Crystal	Symmetry	System	measured	Functional	Remark	Magnetization M [μB/atom]
Ni<sub>3</sub>Ir<sub>2</sub>Co<sub>5</sub>	P3m1	-	-	DFT (PBEsol)	-	1.07
CdCoAl<sub>4</sub>O<sub>8</sub>	F-43m	in the CoCuAl<sub>4</sub>O<sub>8</sub> lattice	-	r2SCAN+rVV10	-	0.21
Co11Si5	Pm-3m	-	-	HSE06 hybrid DFT	-	1.05
Co4CuAl3	Pmmm	at 1.5 GPa	-	DFT (PBEsol)	-	0.08
tetrataenite (NiFe)	-	strained +2.25% in shear between [100] and [001]	unstrained Fe0.5Ni0.5 (alloy, Fm-3m): saturation moment per atom = 1.65 μB (magnetisation)	r2SCAN meta-GGA	-	1.77
GdVO4	I41/amd	-0.8% uniaxial strain along [001]	-	MVS	-	1.17
Ba<sub>2</sub>NiN<sub>2</sub>	I4/mmm	-	-	optB88-vdW	-	0.40
TaPt<sub>4</sub>Ni<sub>4</sub>	I4/mmm	-	-	WC	-	0.10
HfMn2Ni9	P4/mmm	-1.5% uniaxial strain along [100]	-	HSE06 hybrid DFT	-	1.04
Fe<sub>14</sub>AlPb	Cmmm	in the Fe<sub>14</sub>AlGe lattice	-	WC	-	1.66
RbFeGaF<sub>6</sub>	P312	strained +3.6% in shear between [0001] and [1-100]	-	mTASK	-	0.44
ZnMn2TiO6	R3	+0.75% biaxial strain in the (0001) plane	-	HSE06 hybrid DFT	-	0.20
CrHgO<sub>2</sub>	R-3m	moments alternating up-down-up-down	-	r2SCAN meta-GGA	-	0.00
CrIr<sub>3</sub>	Pm-3m	strained +2.25% in shear between [110] and [001]	-	AM05	-	0.28
Fe<sub>7</sub>Pt<sub>2</sub>Ni<sub>5</sub>	P4/mmm	-	-	DFT-LDA	-	1.54
MnPt<sub>7</sub>	Cmmm	(001) plane strained biaxially by +1.5%	-	r2SCAN+SOC	-	0.64
MgV<sub>2</sub>O<sub>5</sub>	Cmcm	-	-	HLE17	-	0.25
Mn<sub>2</sub>IrRh<sub>2</sub>PtAl<sub>2</sub>	I-4	-	-	DFT-LDA	-	1.10
PtNi<sub>3</sub>	I4/mmm	magnetic ordering: ferromagnetic	Ni0.75Pt0.25 (alloy): saturation moment per atom = 0.44 μB	PBEsol+SOC	-	0.53
V<sub>4</sub>Cd<sub>5</sub>O<sub>12</sub>	C2/c	-	-	mBEEF	-	0.29
TiCoCu	I4mm	at 7.5 GPa	-	TM	-	0.18
MnFe<sub>4</sub>Al<sub>3</sub>	P4/mmm	uniaxial ε_[001] = +2%, ε<sub>⊥</sub> = 0	-	DFT-LDA	doubtful: the cells may be in different spin or electronic states, so their differences needn't come from the stated change	0.29
KTi2F7	Cmmm	-	-	HSE12s	-	0.20
CrGa	Pm-3m	-1.6% [111] uniaxial strain	-	DFT (PBEsol)	-	0.00
WMn<sub>2</sub>Zn	P4/mmm	-	-	PBEsol+SOC	-	0.44
Ru3Si	Fm-3m	-	-	WC	-	0.39
Fe<sub>3</sub>Ni<sub>2</sub>	P4/mmm	-	Fe0.6Ni0.4 (alloy, Fm-3m): saturation moment per atom = 1.8 μB (experimental value quoted from Swartzendruber et al.)	MGGAC	-	1.98
Fe<sub>2</sub>Ni<sub>9</sub>Ge	P4/mmm	-	-	HSE06 hybrid DFT	-	1.17
Ir<sub>2</sub>CoPtSi<sub>2</sub>	P3m1	-	-	DFT (PBEsol)	-	0.10
Na<sub>3</sub>CrI<sub>6</sub>	P-31c	-	-	r2SCAN meta-GGA	-	0.30
thallium manganese trifluoride (TlMnF<sub>3</sub>)	Pm-3m	uniaxial ε_[001] = +2%, ε<sub>⊥</sub> = 0	-	HSE06 hybrid DFT	-	0.00
TiMnPt<sub>2</sub>	P4/mmm	-	-	SCAN+rVV10	doubtful	0.73